DFT results

MoCoSi in F-43m / DFT (PBE) (remark: without LO-TO splitting) / ω_max(Γ): 318 cm-1
cubic perovskite rubidium zinc fluoride in Pm-3m / PET-MAD-S 1.6 (machine-learned potential) (remark: without LO-TO splitting) / ω_max(Γ): 376 cm-1
Ag2NiSn in Pmm2 / SevenNet-0 (machine-learned potential) (remark: without LO-TO splitting) / ω_max(Γ): 181 cm-1
CdHgTe2 in P3m1, at p = 2 GPa / MACE-MPA-0+D3(BJ) (machine-learned potential) (remark: without LO-TO splitting) / ω_max(Γ): 150 cm-1
demicheleite-(Cl) (bismuth sulfochloride), (001)-plane biaxial strain: +3% / PBE+D3(BJ) (remark: without LO-TO splitting) / ω_max(Γ): 289 cm-1
boron arsenide (BAs) in P63/mmc, +3% equibiaxial strain in (0001), other strain components zero / rev-vdW-DF2 (remark: without LO-TO splitting) / ω_max(Γ): 721 cm-1; vs expt.: unstrained BAs (zinc blende, F-43m): highest zone-centre phonon 698 cm⁻¹ (single crystal, 294 K, Raman spectroscopy)
SnSi3 in P-4m2, (001)-plane biaxial strain: -1.5% / DFT-LDA (remark: without LO-TO splitting) / ω_max(Γ): 472 cm-1
Ba2LaSbO6 in R-3 / DFT (PBEsol) (remark: without LO-TO splitting) / ω_max(Γ): 708 cm-1
ZrW2MoN4 in P3m1 / PET-OMAD-S (machine-learned potential) (remark: without LO-TO splitting) / ω_max(Γ): 930 cm-1
In2GaAlS6 in Cm / MACE-MPA-0 (machine-learned potential) (remark: without LO-TO splitting) / ω_max(Γ): 357 cm-1
Fe5Co3Pd2 in P4/mmm / PET-OMat-S (machine-learned potential) (remark: without LO-TO splitting) / ω_max(Γ): 268 cm-1
1T-platinum diselenide, (0001)-plane biaxial strain: -1% / PBE+D3(BJ) (remark: without LO-TO splitting) / ω_max(Γ): 219 cm-1
CdHg3STe3 in Pmm2, uniaxially strained by +0.75% along [100] / DFT (PBE) (remark: without LO-TO splitting) / ω_max(Γ): 214 cm-1
InAlAsSb in P3m1, (10-10)-plane biaxial strain: -0.75% / DFT (PBEsol) (remark: without LO-TO splitting) / ω_max(Γ): 341 cm-1
cubic zirconia in Fm-3m / DFT-LDA (remark: without LO-TO splitting) / ω_max(Γ): 587 cm-1; vs expt.: ZrO2 (monoclinic, P21/c): highest zone-centre phonon 757 cm⁻¹ (highest Raman-active mode, Raman spectroscopy)
WMoS2Se2 in P-6m2, (0001)-plane biaxial strain: +1.2% / PBE+D3(BJ) (remark: without LO-TO splitting) / ω_max(Γ): 449 cm-1
TaV3Si3Ge in Pm / PET-MAD-S 1.6 (machine-learned potential) (remark: doubtful: it relaxed to a cell whose proportions differ from the given one's by over 8%; without LO-TO splitting) / ω_max(Γ): 424 cm-1
TiTaMo2 in Fm-3m / DFT (PBE) (remark: without LO-TO splitting) / ω_max(Γ): 257 cm-1
YSc2InN4 in P2/m / PET-MAD-S 1.6+D3(BJ) (machine-learned potential) (remark: without LO-TO splitting) / ω_max(Γ): 628 cm-1
VRuSi in P31m / DFT (PBEsol) (remark: without LO-TO splitting) / ω_max(Γ): 498 cm-1
CdHgSSe in P3m1 / PET-OMAD-S (machine-learned potential) (remark: without LO-TO splitting) / ω_max(Γ): 255 cm-1
Mg3Cu3As4 in P-43m / MACE-MPA-0 (machine-learned potential) (remark: without LO-TO splitting) / ω_max(Γ): 259 cm-1
BiInSe3, 2D sheet, -0.8% equibiaxial in-plane strain / CHGNet 0.3.0 (machine-learned potential) (remark: without LO-TO splitting) / ω_max(Γ): 150 cm-1
Sc2ZnPb in P4/mmm / DFT (PBEsol) (remark: without LO-TO splitting) / ω_max(Γ): 222 cm-1